Within HSE03, a (100)-oriented Hf2TiCrN4 surface [#119] (6.6 Å thick) is found to have a calculated band gap of 0.0 eV.
In experiments on AgIn2 (I4/mcm), the volume is 22.17 Å³/atom (diffraction). Within r2SCAN, φ-AgIn2 [#140] is found to have a volume of 22 Å³ per atom.
a (11-20)-oriented LaAuAsH surface [#156] (6.5 Å thick) was studied in PET-OMat-S (machine-learned potential), where its surface energy equals 0.7 J/m².
Within PBEsol, the neutral point defect N_As (site 1 of 2) in In4NAs2Sb [#160] (relative to the pure elements, supercell of 32 atoms) is found to have a formation energy of 1.2 eV.
Within HSE06, a (110)-oriented CdSiN2 surface [#122] (13.5 Å thick) is found to have a surface energy of 1.9 J/m².
The point defect P_C in Mn3ZnC [#221] (25% P doping) was studied in LDA, where its density of states within about 0.4 eV of the Fermi level equals 0.814 states/eV per atom, its spin polarisation near the Fermi level equals -38.13 %, its net spin moment of the cell equals 26.98 μB and its largest spin moment on one atom equals 2.513 μB.
The point defect Ga_Zn (site 2 of 2) in MgSnZn2O4 [#8] (substituted fraction x = 1/8) was studied in HSE06, where its calculated widest gap near the Fermi level equals 1.549 eV and its calculated gap between filled and empty levels equals 0.000 eV.
Within HSE06, the point defect Ge_Si in petedunnite (CaZnSi2O6) (substituted fraction x = 1/8) is found to have a calculated widest gap near the Fermi level of 5.860 eV and a calculated gap between filled and empty levels of 5.860 eV.
The (101) surface of Zr4NiP [P4/mcc] (8.1 Å film) was studied in r2SCAN, where its work function equals 3.4 eV.
Within HSE06, the (100) face of GdF3 (gadolinium(III) fluoride) [#62] (9.8 Å thick) is found to have an electron affinity of 1.5 eV.
TiAl5 [#12] was studied in HSE06, where its density of states within about 0.2 eV of the Fermi level equals 0.511 states/eV per atom.
Sn2Si7C [#160] was studied in r2SCAN, where its lattice constant a equals 3.867 Å and its lattice constant c equals 47.82 Å.
Within AFQMC, tetragonal barium dioxide [#139] is found to have a cohesive energy of 4.564 eV/atom.
W4Cr9 [#166] was studied in HSEsol, where its density of states within about 0.4 eV of the Fermi level equals 0.683 states/eV per atom.
a (100)-oriented distorted perovskite strontium hafnium sulfide surface (14.1 Å thick) was studied in HISS+SOC, where its electron affinity equals 4.1 eV.
K2PtSb2 [#63] was studied in HISS, where its calculated smallest direct gap equals 1.328 eV.
Within HSE06, a (100)-oriented CaPtH4 surface [#71] (7.7 Å thick) is found to have a surface energy of 0.5 J/m².
Nb7Au [#123] was studied in HSE06, where its density of states within about 0.4 eV of the Fermi level equals 0.692 states/eV per atom.
Within r2SCAN, a neutral K interstitial in KGaCr2O8 [C2/m] (36-atom cell, from the pure elements) (remark: doubtful) is found to have a formation energy of -2.1 eV.
Within MACE-MPA-0 (machine-learned potential), a (001)-oriented RuIr surface [#51] (9.4 Å thick) is found to have a surface energy of 2.6 J/m².
a (11-20)-oriented MgZnGa surface [#187] (8.7 Å thick) was studied in PBEsol, where its surface energy equals 0.9 J/m².
Within HSEsol, the neutral point defect V_Cu in Pt2CuZn [#166] (36-atom supercell) is found to have a density of states within about 0.4 eV of the Fermi level of 0.383 states/eV per atom.
Within HISS, NiCu2Al2 [Cm] is found to have a calculated band gap of 0.0 eV.
Within r2SCAN, Nb2Mo3Si10 [Fmmm] is found to have a lattice constant a of 4.578 Å, a lattice constant b of 7.960 Å, a lattice constant c of 22.82 Å, a density of 6.026 g/cm³, a mean distance to the nearest neighbour of 2.622 Å and a shortest distance between two atoms of 2.604 Å.
The neutral point defect V_Al (site 6 of 7) in Al7P3As4 [#1] (28-atom supercell) was studied in DD-RSH-CAM, where its calculated gap between filled and empty levels equals 0.000 eV, its net spin moment of the cell equals 1 μB and its largest spin moment on one atom equals 0.313 μB.
Within r2SCAN, a (100)-oriented Hf5TiN5 surface [#12] (14.1 Å thick) is found to have a mean distance to the nearest neighbour of 2.147 Å, a distance between the film's outermost nuclei of 12.69 Å and a shortest distance between two atoms of 1.991 Å.
The point defect Al_B in hR24-tungsten triboride [#166] (substituted fraction x = 1/24) was studied in r2SCAN, where its substitution energy equals 3.8 eV.
Within r²SCAN+SOC, a (0001)-oriented WCuAl surface [#151] (4.2 Å thick) is found to have a density of states within about 0.2 eV of the Fermi level of 0.890 states/eV per atom.
Within PBEsol+SOC, MgSeO4 (magnesium selenate) [#82] is found to have a calculated widest gap near the Fermi level of 4.356 eV and a calculated gap between filled and empty levels of 4.356 eV.
Within r²SCAN+SOC, the neutral point defect Ti_Ta in Ti2TaNbC3 [#160] (relative to the pure elements, supercell of 28 atoms) (remark: doubtful: it includes the strain energy of another functional's geometry) is found to have a formation energy of -0.5 eV.
Within PBEsol, the neutral point defect Ba_Zr in Ba3Zr2TaO9 [#164] (relative to the pure elements, supercell of 30 atoms) is found to have a formation energy of 3.0 eV.
Within optB86b-vdW, the point defect Se_Te in SiTeI [#12] (5.56% Se doping) is found to have a calculated widest gap near the Fermi level of 1.032 eV and a calculated gap between filled and empty levels of 1.032 eV.